Calculated properties

crystal; symmetry; case; measured; method; remark; result
monoclinic Mn3WP2As2; Pm, no. 6; -; -; LDA; -; net magnetization 0.62 Bohr magnetons per atom
orthorhombic V2O5; Pmmn, no. 59; +1% [100] uniaxial strain; unstrained V2O5 (Pmmn): volume = 12.91 Å³/atom (diffraction); LDA; -; atomic volume 11.6 Å3/atom
purple plague (AuAl2); Fm-3m, no. 225; -; -; PBE; -; "DOS near EF (about ±0.2 eV) 0.305 states/eV per atom; mean carrier speed at the Fermi energy 11.00 10⁵ m/s"
CsVI3; P63/mmc; no spin; -; PBEsol; -; computed energy gap 0.00 eV
monoclinic Cd4Sb6ICl; C2, no. 5; -; -; r²SCAN; -; E_form -0.33 eV atom⁻¹
tetragonal In4AlPSb4; P4mm, no. 99; at a pressure of 8 GPa; -; RPBE; doubtful; DOS near EF (about ±0.2 eV) 0.473 states/eV per atom
trigonal Sc2Ge2Te5; P-3m1, no. 164; -; -; rVV10; -; "a-axis lattice constant 4.234 Å; unit-cell edge length c 17.25 Å; crystallographic density Dx 5.413 g/cm3; nearest-neighbor distance averaged over all atoms 2.957 Å"
hexagonal ordered In0.5Ga0.5Se; P63mc, no. 186; -; -; PET-MAD-S 1.6+D3(BJ) (machine-learned potential); without LO-TO splitting; maximum zone-center phonon frequency (no LO-TO splitting) 269 1/cm
SnGe2SeTe2; Imm2; -; -; revPBE; doubtful: it includes the strain energy of another functional's geometry; E_form -0.15 eV atom⁻¹
MgGeO3; R32; -; -; rigid-ion Morse (force field); -; lowest zone-center optical phonon frequency (negative if imaginary) 188.4 1/cm
delta-MoN; P63mc, no. 186; +2% [0001] uniaxial strain; unstrained MoN (P63mc): volume = 10.01 Å³/atom (diffraction); MACE-MPA-0 (machine-learned potential); doubtful; atomic volume 10.0 Å3/atom
Nb2TiVSe8; C2/m; +1.5% biaxial strain in the (001) plane; -; LDA; -; "DOS near EF (about ±0.4 eV) 0.660 states/eV per atom; spin polarisation near the Fermi level 19.10 %; largest atomic spin magnetic moment 1.072 μB"
orthorhombic CSi5; Amm2, no. 38; -; -; PET-MAD-S 1.6 (machine-learned potential); -; atomic volume 16.6 Å3/atom
rhombohedral ordered Sn1.5Si0.5Pb3; R3m, no. 160; -; -; PET-OMAD-S (machine-learned potential); -; single-crystal elastic constant C44 11.38 GPa
orthorhombic MgZn5Te6; Pmm2, no. 25; -; -; PBEsol; -; "mh* (harmonic average over directions) 0.211 m_0; G_VRH 20.89 GPa; Young's modulus E in the Hill approximation 54.65 GPa; VRH Poisson's ratio 0.308; polycrystalline longitudinal elastic wave velocity vl 3.746 km/s"
Li7VAs4; C2/c; -; -; PET-OMat-S+D3(BJ) (machine-learned potential); -; E_form -0.66 eV atom⁻¹
LaY4N5; R-3m; -; -; LDA; -; E_form -1.92 eV atom⁻¹
trigonal Nb2VCN2; P-3m1, no. 164; -; -; PBE; -; "direction-averaged ρλ 6.993 10⁻¹⁶ Ω m²; ab-plane ρ × λ 6.696 10⁻¹⁶ Ω m²; product of resistivity and electron mean free path along the c direction 7.672 10⁻¹⁶ Ω m²"
Bi2S; P-3m1; -; -; PBE+D3(BJ); -; atomic volume 28.4 Å3/atom
InGa2As3; P3m1; -; -; B3LYP; -; computed energy gap 0.81 eV
orthorhombic LuAgSe2; P212121, no. 19; +2.4% [100] uniaxial strain; -; HSE06@PBE; -; computed energy gap 2.21 eV
monoclinic GaY2BN4; Pm, no. 6; -; -; PET-OMat-S (machine-learned potential); -; lowest zone-center optical phonon frequency (negative if imaginary) -414.1 1/cm
CdCrSSe; R3m; -; -; PW91; doubtful: it includes the strain energy of another functional's geometry; E_form -0.37 eV atom⁻¹
WMoCuAl5; P4/mmm; +1.6% biaxial strain in the (001) plane; -; PBE; -; "a-axis lattice constant 3.835 Å; unit-cell edge length c 8.229 Å; crystallographic density Dx 6.562 g/cm3; nearest-neighbor distance averaged over all atoms 2.712 Å; d_min(W–first shell) 2.712 Å; maximum distance from W to its first-shell neighbors 2.743 Å"
cubic Rb2PtH6; Fm-3m, no. 225; -; -; MACE-MPA-0 (machine-learned potential); -; bulk modulus K 24 GPa
ZrTiP2Cl2; -; 2D sheet, isotropic in-plane strain of +0.5%; -; PET-OMAD-S (machine-learned potential); -; "energy relative to the unstrained structure 0.576 meV per atom; average in-plane stress σ2D (+ tensile, − compressive) 0.618 N/m"
Pb2HfRuO6; P4/mmm; at 9 GPa; -; PBE; -; net magnetization 0.15 Bohr magnetons per atom
monoclinic Li2FeS2O8; -; -; -; r²SCAN; -; net magnetization 0.00 Bohr magnetons per atom
monoclinic Zr2Cr2WRe; C2/m, no. 12; -; -; PBEsol; -; mean bond length between the Cr site and its 6 nearest neighbours 2.569 Å
tetragonal SnSi2; I-4m2, no. 119; (110) biaxial strain, ε = +0.8%; -; GFN1-xTB (tight binding); -; "energy relative to the unstrained structure 0.954 meV per atom; average in-plane stress (σxx + σyy)/2 (tensile > 0) 0.757 GPa"
HfZrN2; P4/mmm; -0.5% uniaxial strain along [110]; -; PBE; -; average Poisson strain 0.088 %
rhombohedral ordered Cs0.5K0.5F; R-3m, no. 166; -; -; PW91; doubtful; mh* (harmonic average over directions) 3.799 m_0